Computed values

wurtzite InN in P63mc
functional: PBE0
mean atomic volume: 15.5 Å3/atom
experiment: volume 15.39 Å³/atom (diffraction)

Pt2ZnCu5 in I4/mmm
functional: r2SCAN
mean atomic volume: 12.7 Å3/atom

Ba3InO in Pm-3m
functional: BEEF-vdW
mean atomic volume: 34.1 Å3/atom

GaAlB2Sb4 in Cm
functional: SevenNet-0 (machine-learned potential)
mean atomic volume: 23.1 Å3/atom

Rb2Cu2HfS4 in C222, uniaxial strain ε = -1.5% along [001]
functional: r²SCAN+SOC
mean atomic volume: 24.0 Å3/atom

ordered Sn0.375Si0.125Ge0.5 in Amm2
functional: r²SCAN+rVV10+SOC
mean atomic volume: 26.6 Å3/atom

PS in C2/c
functional: HSE06+D3
mean atomic volume: 24.8 Å3/atom
experiment: volume 23.57 Å³/atom (diffraction)

Nb3W in Pm-3n
functional: HSE06
mean atomic volume: 17.6 Å3/atom

Ge2Si in Imm2
functional: TM
remark: doubtful: the cell isn't fully relaxed
mean atomic volume: 21.5 Å3/atom

HgInI in F-43m
functional: vdW-DF2
mean atomic volume: 47.6 Å3/atom

Fe3GaAl2 in P4/mmm, biaxially strained by -2.4% in the (001) plane
functional: PBEsol
mean atomic volume: 11.3 Å3/atom

Al6P3AsSb2 in P3m1, +0.5% uniaxial strain along [0001]
functional: PBEsol
mean atomic volume: 23.7 Å3/atom

LuScV2O8 in I-4m2
functional: LDA
mean atomic volume: 11.8 Å3/atom

Ti2Rh in Fd-3m
functional: HSE06
mean atomic volume: 15.0 Å3/atom

Pt4SiP in R-3m
functional: optB88-vdW
mean atomic volume: 16.0 Å3/atom

BaSrGa2Sn2 in P4mm
functional: SevenNet-0 (machine-learned potential)
mean atomic volume: 30.9 Å3/atom

Sc4Te5Se in C2
functional: HSE06
mean atomic volume: 29.3 Å3/atom

VFe4AlSi2 in R-3m, biaxially strained by -0.75% in the (10-10) plane
functional: SevenNet-l3i5 (machine-learned potential)
mean atomic volume: 11.0 Å3/atom

MgPb2S3 in Immm
functional: AM05
mean atomic volume: 23.7 Å3/atom

Ti3Pt2Ga in P4/mmm
functional: optB88-vdW
mean atomic volume: 15.6 Å3/atom

AgZn2I5 in P1, at 3 GPa
functional: r2SCAN
mean atomic volume: 31.8 Å3/atom

BePbS2 in Pmc21
functional: B1WC
mean atomic volume: 22.5 Å3/atom

HSF in P212121
functional: PET-OMat-S+D3(BJ) (machine-learned potential)
mean atomic volume: 12.2 Å3/atom

Ti3Ta2NbMn3Ru3 in Cmm2
functional: SOGGA
mean atomic volume: 14.0 Å3/atom

Pb3SiGe8 in P1
functional: HSE06
mean atomic volume: 26.6 Å3/atom

WRuAg2 in Amm2
functional: r2SCAN
mean atomic volume: 16.2 Å3/atom

Hg4MgSe4Te in Imm2
functional: MACE-MPA-0 (machine-learned potential)
mean atomic volume: 31.7 Å3/atom

θ-Al2O3 in C2/m, -2% biaxial strain in the (001) plane
functional: rigid-ion Morse (force field)
mean atomic volume: 8.7 Å3/atom
experiment: unstrained Al2O3 (C2/m): volume 9.37 Å³/atom (diffraction)

Cs2KRbAu2P2 in Pm, at 4 GPa
functional: SevenNet-l3i5 (machine-learned potential)
mean atomic volume: 28.7 Å3/atom

SrAl2Te4 in I422, biaxially strained by -0.75% in the (001) plane
functional: MACE-MPA-0 (machine-learned potential)
mean atomic volume: 33.9 Å3/atom

AgScSnO4 in I-4
functional: r²SCAN+D3(BJ)
mean atomic volume: 17.6 Å3/atom

Ga2AlAs3 in P3m1
functional: PBEsol
mean atomic volume: 22.8 Å3/atom